crystal & space group & system & method & remark & result & experiment \\
\hline
BaSrHfTiO$_6$ & F$\bar{4}$3m, cubic & - & SevenNet-l3i5 (machine-learned potential) & - & lowest optical-branch frequency at the BZ center (negative for an imaginary mode) -36.31 1/cm & - \\
RhSn & P6$_3$/mmc, hexagonal & with the lattice vectors of PtSn & optB88-vdW & - & density of states at the Fermi energy 0.504 states/eV per atom; ⟨v$_F$⟩ 6.200 10⁵ m/s & - \\
alpha-Ga$_4$GeO$_8$ & - & - & GGA-PBEsol & - & a-axis length 12.24 angstrom; b-axis lattice constant 3.016 angstrom; c-axis lattice parameter 9.413 angstrom; crystallographic density D$_x$ 5.594 g/cc; average distance from each atom to its closest neighbor 1.856 angstrom; lattice parameter β (conventional cell) 125.0 degrees & a = 12.169, b = 3.005, c = 9.414 Å (diffraction, on the paper's own axes) \\
cubic lanthanum iron oxide & Pm$\bar{3}$m, cubic & pressurized to 2.5 GPa & PW91 & - & DOS within ~0.2 eV of E$_F$ 0.491 states/eV per atom; spin polarization ratio near the Fermi energy -58.30 % & - \\
BaSrTi2O6 & Fm-3m & - & LDA & doubtful: it includes the strain energy of another functional's geometry & ΔH$_f$ -3.53 eV atom⁻¹ & - \\
GdRu$_2$Al$_{10}$ & Cmcm, orthorhombic & - & PBE+U & - & maximum local spin moment 6.920 Bohr magnetons & - \\
wurtzite zinc telluride & - & - & HSEsol & - & theoretical E$_{gap}$ 1.86 eV & ZnTe (P63mc): band gap = 2.3 eV (nanostructure, micro-photoluminescence of single nanowires at room temperature) \\
Bi$_3$TeSe$_2$ & P$\bar{3}$m1, trigonal & - & PET-OMat-S+D3(BJ) (machine-learned potential) & - & G$_{VRH}$ 14.73 GPa; E$_{Hill}$ 39.20 GPa; stiffness matrix element C11 60.67 GPa; stiffness matrix element C12 26.66 GPa; stiffness matrix element C13 32.22 GPa; stiffness matrix element C33 45.19 GPa & - \\
WTa & P21/m & - & BLYP & - & DOS within ~0.2 eV of E$_F$ 0.776 states/eV per atom; ⟨v$_F$⟩ 5.433 10⁵ m/s & - \\
MgZnGa$_4$O$_8$ & F$\bar{4}$3m, cubic & - & LDA & doubtful: it includes the strain energy of another functional's geometry & ΔH$_f$ -2.22 eV atom⁻¹ & - \\
Ge$_3$SiC$_2$ & P3m1, trigonal & pressurized to 0.5 GPa & SCAN & - & DOS within ~0.2 eV of E$_F$ 0.267 states/eV per atom & - \\
MnFe$_3$ & P$\bar{6}$m2, hexagonal & - & GGA-PBE & - & DOS within ~0.2 eV of E$_F$ 1.270 states/eV per atom; ⟨v$_F$⟩ 3.072 10⁵ m/s; energy relative to the P2/m phase -6.55 meV atom⁻¹ & - \\
GaAl$_3$S$_4$ & I$\bar{4}$2m, tetragonal & pressurized to 7.5 GPa & GGA-PBEsol & - & change in cell volume -14.73 % & - \\
HfZrS$_4$ & P$\bar{3}$m1, trigonal & pressurized to 4 GPa & GW (G0W0@PBE) & - & theoretical E$_{gap}$ 1.06 eV & - \\
beta-quartz germanium(IV) oxide & - & - & HSE06@PBE & - & theoretical E$_{gap}$ 5.35 eV & GeO2 (rutile, P42/mnm): band gap = 4.68 eV \\
SrMnF$_4$ & I4/mcm, tetragonal & - & GGA-PBE & - & total magnetic moment per atom 0.83 μB/atom & - \\